arsenic (As) in R-3m was studied in DFT-r2SCAN, where its formation energy from the elements equals 0.00 eV per atom. Experiment gives As (γ, yellow, cubic) a formation enthalpy of 3.5 kcal/mol, or 0.152 eV/atom (298 K, relative to gray alpha As).
calcite-type iron borate was studied in r2SCAN+U, where its atomic volume equals 9.0 Å³/atom. Experimentally, it has a volume of 8.95 Å³/atom (diffraction).
Within DFT-r2SCAN, BaPd2Al5 in Immm is found to have a formation energy from the elements of -0.64 eV per atom.
La4In4O11 in P1 was studied in DFT-r2SCAN, where its calculated electronic band gap equals 1.61 eV.
Within DFT-r2SCAN, the L12 Fe3Ga (100) surface is found to have a surface energy of 2.22 J/m2.
Within DFT-r2SCAN, Zr3Te in I-4 is found to have a formation energy from the elements of -0.58 eV per atom.
Ag2ZnSnTe3Se in Cm was studied in DFT-HSE06, where its calculated electronic band gap equals 0.39 eV.
MgTe in F-43m (temperature: 300) was studied in DFT-PBEsol, where its κ_lat,c (300 K, BTE, PBEsol) equals 10.73 W m-1 K-1.
Within DFT-r2SCAN, UIr2Ge2 in P4/nmm is found to have a TD-DFT optical penetration depth δ_p at λ = 30.4 nm of 18.2 nm, a TD-DFT optical penetration depth δ_p at λ = 58.4 nm of 9.2 nm, a reflectivity at 30.4 nm (TDDFT) of 1.07 % and a reflectivity at 58.4 nm (TDDFT) of 11.3 %.
the BaLu2Te4 (100) surface in Pnma was studied in DFT-r2SCAN, where its ionization potential (IP) equals 4.41 eV.
TaMn3Ni12 in Im-3m was studied in DFT-r2SCAN, where its formation energy from the elements equals -0.23 eV per atom.
Y4Ga3Sn in Imm2 was studied in DFT-r2SCAN, where its atomic volume equals 24.8 Å³/atom.
Sr4PtO6 in R-3c was studied in r2SCAN+rVV10, where its density equals 6.60 g cm⁻³, its formation energy with respect to competing phases equals -83 meV atom⁻¹ and its cohesive energy equals 5.37 eV per atom.
Within DFT-r2SCAN, GdTaB4 in P6/mmm (remark: the magnetic order is undecided) is found to have a max. atomic moment of 6.99 μ_B, a saturation magnetization of 1.30 T, a modulus of the electron spin polarization P(E_F) of 16 % and a FM stabilisation energy against the most favourable competing order of -3 meV per magnetic atom.
Within DFT-HSE06, ZnInAlS4 in I-4 is found to have a highest zone-centre vibrational wavenumber from HSE06, excluding the LO shift of 449 cm-1, a dS/dΩ of the strongest Raman line with ω > 50 cm⁻¹ (HSE06) of 695.2 10⁻⁹ per cm and steradian, a HSE06 differential Raman cross section per unit volume summed over all non-LO lines above 50 cm⁻¹ of 1432.2 10⁻⁹ per cm and steradian, a HSE06 area fraction of the strongest peak in the Raman spectrum of 49 % and a position of the strongest Raman peak (HSE06) of 213 cm-1.
Within r2SCAN+rVV10, Ho2ZnSb4 in P-4m2 (remark: 4f moments left out) is found to have a total magnetic moment per atom of 0.00 μ_B/atom.